How well do first-principles methods describe Ni2FeS4 (Fd-3m)?

Density: calculated: DFT (r2SCAN) 4.47 g/cm³ | measured: 4.725 g/cm³ (violarite, spinel type, 298 K, X-ray diffraction)
Volume: calculated: DFT (r2SCAN) 15.99 Å³/atom | measured: 15.14 Å³/atom (diffraction)